First-principles data

InGa₂PBi₂ in I4̄m2, -1.5% isotropic strain within the (001) plane by PET-OMAD-S (machine-learned potential) → strain energy 2.179 meV atom⁻¹, average in-plane stress (σxx + σyy)/2 (tensile > 0) -0.805 GPa
CdCl₂ (cadmium chloride) in Pnnm by DFT (LDA) → G_VRH 12.70 GPa, Young's modulus (Voigt–Reuss–Hill average) 35.10 GPa, isotropic Poisson ratio (VRH) 0.382, polycrystalline longitudinal elastic wave velocity vl 3.884 km/s, transverse wave speed cT in a polycrystalline solid 1.696 km/s
rhombohedral BaTiO3 in R3m by DFT (PBEsol) → atomic volume 13 Å^3/atom [experiment: volume = 12.84 Å³/atom (diffraction)]
LiBiS2 in P4/mmm, +0.75% biaxial strain in the (001) plane by DFT (PBE) → a-axis length 4.036 Å, length of lattice vector c 5.438 Å, density ρ 5.250 g cm⁻³, mean NN distance 2.719 Å, shortest S–X distance (X in the first shell) 2.719 Å, maximum first-shell bond length around sulfur 2.854 Å
Y₄AgHg₂Ga intermetallic in R3̄m by DFT (PBEsol) → enthalpy of formation -0.5 eV atom⁻¹
ordered RuGe₀.₇₅Sn₀.₂₅ in R3 by DFT (PBEsol) → atomic volume 15 Å^3/atom
SrAl₆ZrO₁₂ (strontium aluminum zirconium oxide) in C2, -3% (100) biaxial strain, out-of-plane dimension fixed by DFT (PBE) → mean NN distance 1.801 Å, shortest Sr–X distance (X in the first shell) 2.394 Å, maximum first-shell bond length around strontium 2.394 Å
CoAgCu intermetallic in Imm2, at 6 GPa by DFT (PBEsol) → a-axis length 2.600 Å, cell parameter along the b axis 3.551 Å, length of lattice vector c 8.098 Å, density ρ 10.23 g cm⁻³, mean NN distance 2.535 Å, shortest Ag–X distance (X in the first shell) 2.600 Å
ZrSiC₂ in P3m1 by WC → reciprocal of the direction-averaged inverse hole effective mass 0.472 m_e
InFeO2 in Fddd by DFT (r2SCAN) → net magnetization 0.0 μ_B/atom
Mg2Ni3P in R-3m by DFT (PBEsol) → atomic volume 13 Å^3/atom
NaMnO₂ (sodium manganese oxide) in P1̄ by DFT (PBE) → max. atomic spin moment ms 3.428 Bohr magnetons [experiment: ordered moment = 2.92 μB (for Mn, neutron powder diffraction)]